DFT results

| Formula | Space group | System | expt. | Functional | Remark | Result |
|---|---|---|---|---|---|---|
| TiTa5Al2C4 | P-3m1 | neutral Ta-on-Al antisite, 48-atom cell, from the pure elements | - | r2SCAN | - | ΔE_f 1.3 eV |
| stannite-type Cu2CdSnS4 | - | - | band gap = 1.38 eV | PBE0-1/3 | doubtful | theoretical largest gap near E_F 2.574 eV |
| NaAgN2O4(100) slab | No. 43 | d_slab = 9.6 Å | - | HSE06 | - | theoretical minimum direct band gap 3.775 eV |
| hexagonal Ga2S3 | P61 | In substituting for Ga (site 2 of 2), 1 in 12 | undoped Ga2S3 (α): band gap = 3.42 eV (77 K, transmission and reflectivity) | r2SCAN0 | - | theoretical largest gap near E_F 3.816 eV; theoretical energy gap between occupied and unoccupied states 3.816 eV |
| Ni2Zr3Ge4(010) slab | No. 12 | d_slab = 6.0 Å | - | PBEsol | - | theoretical E_gap 0.0 eV |
| Ti3Ga(100) slab | No. 59 | d_slab = 9.2 Å | - | optB88-vdW | - | density of states within about 0.2 eV of the Fermi energy 1.214 states/eV per atom |
| Y6PSb5 | No. 12 | - | - | PET-OMat-S (machine-learned potential) | - | volume per atom 29 Å3/atom |
| NaBaScSi2O7 | No. 11 | neutral Vac_O (site 3 of 5), 24-atom cell, chemical potentials of the pure elements | - | r2SCAN+rVV10 | - | ΔE_f 6.2 eV |
| Zr4Ta4Rh | No. 139 | - | - | r2SCAN | - | density of states within about 0.4 eV of the Fermi energy 1.216 states/eV per atom; Zr8Rh–Ta8Rh mixing energy (I4/mmm endmembers as reference) 189.3 meV/atom |
| θ-TaN(11-20) slab | - | d_slab = 8.8 Å | - | PBEsol | - | surface energy γ 3.5 J/m^2 |
| Mg3ZnAl(110) slab | No. 12 | d_slab = 12.5 Å | - | HISS | - | density of states within about 0.2 eV of the Fermi energy 0.356 states/eV per atom |
| Ga3AlBAs5 | No. 8 | - | - | MACE-MPA-0 (machine-learned potential) | - | lowest q = 0 optical phonon frequency ν_opt (minus sign if imaginary) 70.54 cm^-1 |